DFT results

LAK gives monoclinic In2Si2O7 in No. 12 a calculated energy band gap of 3.48 eV. RPBE predicts that a PtSn4-type Sn4Ir(110) slab (film thickness 11.3 Å) has a calculated energy band gap of 0.00 eV. In the lab, bulk Sn4Ir (I41/acd) shows a band gap of 0 eV (a metal, no gap). LDA predicts that a nanosheet of BN has a calculated energy band gap of 4.60 eV. r²SCAN predicts that a tetragonal SiO2(110) slab in No. 82 (film thickness 18.8 Å) has a calculated energy band gap of 4.32 eV. Experiment gives bulk SiO2 (quartz, P3121) a band gap of 9.0 eV (approximate). GGA-PBEsol gives an orthorhombic TiZrPb2O6(010) slab in No. 38 (film thickness 4.0 Å) a calculated energy band gap of 1.35 eV. HSE predicts that rhombohedral SnSi3 in No. 160 has a calculated energy band gap of 0.77 eV. HSE06@PBE predicts that a chalcopyrite SnZnP2(110) slab (film thickness 7.9 Å) has a calculated energy band gap of 1.32 eV. In the lab, bulk SnZnP2 (I-42d) shows a band gap of 1.45 eV (298 K). HSEsol gives monoclinic Ge2BiSbTe5 in No. 8 a calculated energy band gap of 0.21 eV. GGA-PBE predicts that a face-centered cubic Au(001) slab (film thickness 22.4 Å) has a calculated energy band gap of 0.00 eV. Measurements on bulk Au (Fm-3m) find a band gap of 0 eV (a metal, no gap). PBE+D3(BJ) predicts that monoclinic TiBr4 in No. 13 has a calculated energy band gap of 1.67 eV. GGA-PBEsol predicts that the (100) surface of ZrO2 in P42/nmc (3.6 Å film) has a calculated energy band gap of 3.54 eV. As measured, bulk ZrO2 (tetragonal, P42/nmc) has a band gap of 5.8 eV. HSE06@PBE gives a (001) film of MgSiO3 (about 7 Å thick, with Se for the outermost O) a calculated energy band gap of 2.01 eV. HSE predicts that WMoTe4 in Cm has a calculated energy band gap of 1.31 eV. GGA-PBE gives a (100) film of TiAl3 (about 10 Å thick, with Ga for the outermost Al) a calculated energy band gap of 0.00 eV. LDA predicts that monoclinic Ga2PAs in No. 12 has a calculated energy band gap of 0.33 eV. Experiment gives Ga2PAs (alloy, F-43m) a band gap of 2.0 eV (300 K). LDA gives a trigonal Cd2AsCl(11-20) slab in No. 156 (film thickness 9.0 Å) a calculated energy band gap of 0.66 eV. HSE03 predicts that monoclinic SnGeS2Se2 in No. 10 (remark: doubtful: the step to a band edge, which was taken from another method's bands, may not hold here) has a calculated energy band gap of 0.55 eV. HSE06@PBE predicts that a monoclinic AlIn2P3(010) slab in No. 9 (film thickness 12.2 Å) has a calculated energy band gap of 1.88 eV. HSE06@PBE predicts that MgAs2O6 in P42/mnm has a calculated energy band gap of 2.44 eV. HSE06@PBE gives a M'-TaYO4(010) slab (film thickness 16.3 Å) a calculated energy band gap of 6.05 eV. As measured, TaYO4 (P2/c) has an optical gap of 5.1 eV (at an unstated temperature, from absorption and luminescence, on a powder). r²SCAN gives cubic AlGaNi2 in No. 225 a calculated energy band gap of 0.00 eV. vdW-DF-cx gives a trigonal MoTiN2(10-10) slab in No. 164 (film thickness 7.4 Å) a calculated energy band gap of 0.00 eV. GGA-PBEsol gives monoclinic Ga2In2As3Sb in No. 6 a calculated energy band gap of 0.00 eV. HSE06@PBE gives an antifluorite Li2Te(311) slab (film thickness 11.8 Å) a calculated energy band gap of 2.96 eV.